Calculated properties

- MgZnGeO$_{4}$ (#74), Cu replacing Zn (Cu$_\text{Zn}$), sublattice concentration 1/4: r²SCAN a-axis lattice constant 5.845 Å, lattice parameter b 5.948 Å, unit cell dimension c 8.198 Å, avg. dopant–NN distance (6 neighbors) 2.082 Å, volume change per atom -0.156 %
- palladium nickel silicide (PdNiSi$_{2}$) (#4): PBEsol average volume per atom 12.6 Å3/atom
- niobium tungsten molybdenum sulfide (NbWMo$_{2}$S$_{8}$) (#25): GFN1-xTB (tight binding) near-Fermi-level density of states (DOS, window half-width ≈ 0.4 eV) 0.319 states/eV per atom, VRH shear modulus G 24.89 GPa, modulus of elasticity (Hill average) 64.81 GPa, max. Γ phonon freq. (computed cell) 426.1 cm^-1, excess enthalpy over a mechanical mixture of Pmma WMoS$_{4}$ and Pmma NbMoS$_{4}$ 1.306 meV/atom
- HfSTe (#156), ultrathin sheet, 4-layer slab: LDA near-Fermi-level density of states (DOS, window half-width ≈ 0.2 eV) 0.242 states/eV per atom
- intermetallic RhCo (#59): SevenNet-0 (machine-learned potential) (remark: without LO-TO splitting) top zone-centre optical mode 251 cm^-1
- PdSb2 (Pa-3), (001) surface, 12.9 Å film: PBEsol surface energy γ 0.72 J m⁻²
- InGa3As2Sb2 (P3m1), neutral Ga vacancy (site 2 of 3), under +1.6% of biaxial strain in the (0001) plane, 32-atom cell, from the pure elements: MACE-MPA-0 (machine-learned potential) ΔE$_{f}$ 1.77 eV
- NbV$_{3}$S$_{4}$Se$_{4}$, ultrathin sheet: PBE average nearest-neighbour interatomic distance 2.425 Å, distance between the outermost atomic planes 3.100 Å, a-axis lattice constant 6.668 Å, mean V–neighbor distance (6 nearest neighbors) 2.448 Å, mean Nb–neighbor distance (6 nearest neighbors) 2.517 Å
- intermetallic Cu$_{2}$MnSn(100) (#40), 4.3 Å thick layer: PBEsol (remark: not the ground state) surface energy γ 1.14 J m⁻²
- LaNiBN (P4/nmm), (001) surface, 7.4 Å film: vdW-DF2 E$_{vac}$ − E$_{F}$ 1.98 eV
- PbGeSi$_{4}$C$_{4}$Sn$_{2}$ (#8): PBEsol mean Ge–neighbor distance (5 nearest neighbors) 2.780 Å, mean Pb–neighbor distance (5 nearest neighbors) 3.098 Å
- WMoTe4 (P-6m2), Sc substituting for Mo, 1 in 4: MACE-MPA-0 (machine-learned potential) (remark: doubtful: it includes the strain energy of another functional's geometry) substitution energy E$_{sub}$ -0.87 eV
- scandium gallium nitride (Sc$_{2}$GaN$_{3}$) (#36): PBEsol average volume per atom 12.4 Å3/atom
- intermetallic MgLa$_{6}$Al (#123): PBEsol a-axis lattice constant 4.951 Å, unit cell dimension c 9.898 Å
- diamond cubic Si (Fd-3m): GFN1-xTB (tight binding) average volume per atom 22.0 Å3/atom; vs observed: volume 20.02 Å³/atom (diffraction)
- Ga3AsP2 (Cmc21): PBEsol average volume per atom 20.9 Å3/atom
- GeBiSbTe3Se, freestanding sheet: LAK (remark: doubtful: the cell and its end members may not have kept one structure) mixing enthalpy ΔH$_{mix}$ with respect to GeBiSbTe$_{4}$ and GeBiSbSe$_{4}$ in the same 2D structure 7.078 meV/atom
- CuPt-ordered GaP$_{0.5}$As$_{0.5}$: PBE average volume per atom 22.2 Å3/atom
- titanium niobium silicide (TiNbSi$_{4}$) (#38), (010) facet, 7.0 Å thick layer: PBEsol E$_{vac}$ − E$_{F}$ 4.61 eV
- ordered Ge$_{0.5}$Si$_{0.5}$O$_{2}$(110) (#20), 15.0 Å thick layer: PBEsol conduction band minimum below the vacuum level 4.09 eV
- tantalum tungsten nitride (TaWN$_{2}$) (#156): vdW-DF2 (remark: doubtful: it includes the strain energy of another functional's geometry) enthalpy of formation -0.53 eV per atom
- intermetallic Mo$_{6}$PtAl (#200), neutral Al-on-Pt antisite (Al$_\text{Pt}$), supercell size: 32 atoms: PBEsol near-Fermi-level density of states (DOS, window half-width ≈ 0.4 eV) 0.673 states/eV per atom
- lithium aluminum silicide (LiAlSi) (#129), neutral Li-on-Si antisite (Li$_\text{Si}$), supercell size: 24 atoms: r²SCAN average outward breathing displacement of the defect's nearest neighbours 0.123 Å, maximum change in position of a host atom 0.411 Å
- lithium bismuth niobium oxide (Li$_{2}$BiNbO$_{6}$) (#148), Zr replacing Nb (Zr$_\text{Nb}$), sublattice concentration 1/4: PBE theoretical max. energy gap near E$_{F}$ 1.155 eV, theoretical energy of the lowest unoccupied state relative to the highest occupied state 0.000 eV
- In3Sn (Fm-3m): PET-MAD-S 1.6 (machine-learned potential) enthalpy of formation 0.07 eV per atom
- gallium aluminum nitride (GaAl$_{5}$N$_{6}$) (#157), neutral vacancy on the N sublattice (V$_\text{N}$) (site 2 of 3), supercell size: 36 atoms: r²SCAN average outward breathing displacement of the defect's nearest neighbours -0.026 Å, maximum change in position of a host atom 0.061 Å
- CoNiSi2 (Pmn21), (010) surface, 15.5 Å film: RPBE (remark: doubtful: it includes the strain energy of another functional's geometry) surface energy γ 2.48 J m⁻²
- Al$_{3}$In$_{5}$N$_{4}$P$_{4}$ (#8): SevenNet-l3i5 (machine-learned potential) average volume per atom 18.6 Å3/atom
- In2NP (R3m): PBE near-Fermi-level density of states (DOS, window half-width ≈ 0.4 eV) 0.110 states/eV per atom
- La$_{6}$In$_{2}$CO (#123), Ba replacing La (Ba$_\text{La}$) (next to 2 C), 16.7% Ba-doped: PBE a-axis lattice constant 5.250 Å, unit cell dimension c 10.40 Å, avg. dopant–NN distance (2 neighbors) 2.682 Å, volume change per atom 3.534 %
- cadmium chloride (CdCl$_{2}$), In replacing Cd (In$_\text{Cd}$) in a sheet, 25% In-doped: PBEsol distance between the outermost atomic planes 2.926 Å, avg. dopant–NN distance (6 neighbors) 2.749 Å, relative variation of the area per atom 2.616 %
- Cu (Fm-3m), (311) surface, 8.5 Å film: PBE (remark: doubtful: it includes the strain energy of another functional's geometry) surface energy γ 1.94 J m⁻²; vs observed: Cu (Fm-3m): mean surface energy 1.6 J/m² (just below melting point, approximate)